ordered HgS$_{0.25}$Se$_{0.5}$Te$_{0.25}$ (Cmmm), constrained to the Eu$_4$SSe$_2$Te lattice by r2SCAN -> lowest zone-center optical phonon frequency (negative if imaginary) -149.9 cm-1
Ca$_2$ScC$_3$ (Immm) by HSE06 -> D(E) averaged from about 0.2 eV below to about 0.2 eV above E$_F$ 0.236 states/eV per atom
MnHfF$_6$ (P$\bar{1}$) by r2SCAN -> Γ-point frequency of the computational cell's topmost phonon branch 652.1 cm-1, maximum spin magnetic moment on a single atom 4.450 μ_B
Ta$_2$HfW$_3$ (Cmmm) by PBEsol -> longitudinal wave velocity of the polycrystalline aggregate 4.298 km s⁻¹, v$_t$ (polycrystal) 2.010 km s⁻¹, Θ$_D$ (elastic) 262.5 K
MnFePt$_4$Ni$_4$ (P2/m) by OFR2 (remark: not the ground state; doubtful: it includes the strain energy of another functional's geometry) -> energy of mixing ΔE$_{mix}$ (reference states: FePt$_2$Ni$_2$ and MnPt$_2$Ni$_2$, both in space group R$\bar{3}$m) 3.116 meV atom⁻¹
In$_7$As$_4$Sb$_3$ (R3m) by PBEsol -> G$_{Hill}$ 22.16 GPa, Young's modulus (Voigt–Reuss–Hill average) 57.73 GPa, second-order elastic constant C$_{11}$ 81.77 GPa, second-order elastic constant C$_{12}$ 34.92 GPa, second-order elastic constant C$_{13}$ 29.06 GPa, second-order elastic constant C$_{33}$ 89.63 GPa
PtPd$_3$ (Pmm2) by HSE06 (remark: doubtful) -> theoretical energy band gap 0.00 eV
Zr$_4$CN$_2$ (I$\bar{4}$m2) by SOGGA -> volume per atom 13.8 Å3/atom
ordered K$_{0.5}$Cs$_{0.5}$LiS (P4mm) by TPSS -> theoretical energy band gap 2.88 eV
CsLiMgS$_2$ (I$\bar{4}$m2) by HSE06 -> theoretical E$_g$ (direct) 4.544 eV
Mg$_2$CdSc$_6$Hg$_3$ (Cmmm) by PET-OMat-S (machine-learned potential) -> volume per atom 22.2 Å3/atom
Ti$_2$VZn (Cmmm) by AM05 -> theoretical energy band gap 0.00 eV
Hg$_4$MnSe$_2$Te$_3$ (Imm2) by HISS (remark: not the ground state) -> volume per atom 31.8 Å3/atom
wolframite InTaO$_4$ (P2/c) by HSE06 -> distance from indium to the closest atom in its first coordination shell 2.129 Å, maximum first-shell bond length around indium 2.232 Å
Hf$_3$VAl$_2$C$_2$ (P3m1) by HSE12 -> volume per atom 15.3 Å3/atom
Cs$_4$CuBr$_3$ (Cmmm) by PBEsol -> bulk modulus B$_0$ 11 GPa
Sn$_3$Si$_2$Ge (Cm) by r2SCAN -> volume per atom 27.5 Å3/atom
Zn5S2SeTe2 (I-4m2) by PET-OMat-S+D3(BJ) (machine-learned potential) -> G$_{Hill}$ 26.82 GPa, Young's modulus (Voigt–Reuss–Hill average) 70.08 GPa, second-order elastic constant C$_{11}$ 106.3 GPa, second-order elastic constant C$_{12}$ 27.87 GPa, second-order elastic constant C$_{13}$ 48.78 GPa, second-order elastic constant C$_{33}$ 79.83 GPa
ordered Cd$_{0.2}$Zn$_{0.8}$S$_{0.4}$Te$_{0.6}$ (Cm) by PBEsol -> E$_f$ -0.52 eV per atom
wurtzite InP (P6$_3$mc) by PBEsol (remark: without LO-TO splitting) -> highest Γ-point phonon frequency 327 cm-1; vs lab value: InP (zinc blende (B3), F-43m): highest zone-centre phonon = 306.9 cm⁻¹ (confocal micro-Raman)
Cs$_2$Ag$_2$HfSe$_2$S$_2$ (C2) by HSE06 -> Γ-point frequency of the computational cell's topmost phonon branch 360.7 cm-1, energy of mixing ΔE$_{mix}$ (reference states: Cs$_2$Ag$_2$HfSe$_4$ and Cs$_2$Ag$_2$HfS$_4$, both in space group C222) 0.595 meV atom⁻¹
FeAgO$_4$ (I$\bar{4}$) by PBEsol -> volume per atom 14.2 Å3/atom
Cd4MgZnSe5Te (Cm), -2% biaxial strain in the (001) plane by r2SCAN0+SOC -> volume per atom 27.6 Å3/atom
Mg$_2$SnTe$_2$Se$_2$ (P2), at 6 GPa by r2SCAN -> lattice parameter a 5.810 Å, b 5.667 Å, lattice constant c 5.832 Å, volumetric mass density 5.019 g/cm3, average distance from each atom to its closest neighbor 2.564 Å, average nearest-neighbor distance at the 4-coordinate Mg site 2.601 Å
Pb2Cl5F (I4mm) by vdW-DF (remark: doubtful: it relaxed to a cell whose proportions differ from the given one's by over 8%) -> volume per atom 38.1 Å3/atom
wurtzite ZnSe (P63mc), -4.5% biaxial strain in the (10-10) plane by HSE06 -> theoretical E$_g$ (direct) 2.536 eV; vs lab value: unstrained ZnSe (wurtzite, P63mc): band gap = 2.8 eV (300 K, direct)
Cu$_2$CrS$_4$ (I$\bar{4}$2m), at 4 GPa by rVV10 -> lowest zone-center optical phonon frequency (negative if imaginary) 92.39 cm-1
PdPbF$_6$ (R$\bar{3}$) by HSE06 (remark: doubtful: it relaxed to a cell whose proportions differ from the given one's by over 8%) -> volume per atom 17.7 Å3/atom
TaAuCu (P$\bar{6}$m2) by r2SCAN -> volumetric mass density 15.91 g/cm3, average distance from each atom to its closest neighbor 2.608 Å, lattice parameter a 4.433 Å, lattice constant c 2.707 Å, average nearest-neighbor distance at the 11-coordinate Au site 2.769 Å
CdI2-type NiO$_2$, under uniaxial strain of +1.5% in the [1$\bar{1}$00] direction, other dimensions fixed by r2SCAN+rVV10 -> theoretical energy band gap 1.12 eV
Ta$_3$In (P4/mmm), ε_[001] = +0.8%, uniaxial by PET-OMAD-S (machine-learned potential) -> strain energy 0.520 meV atom⁻¹, uniaxial stress σ (positive in tension) 1.119 GPa
theta-Al$_2$O$_3$ (C2/m) by r2SCAN -> average distance from Al to its 4 nearest neighbors 1.826 Å